Rb2Zn5As4 (Cmcm): calculated and measured properties

Volume
- expt.: 22.12 Å³/atom (173 K, diffraction)
- calculated, r2SCANh: 22.02 Å³/atom
- calculated, r2SCAN+rVV10: 21.69 Å³/atom
- calculated, r²SCAN: 22.09 Å³/atom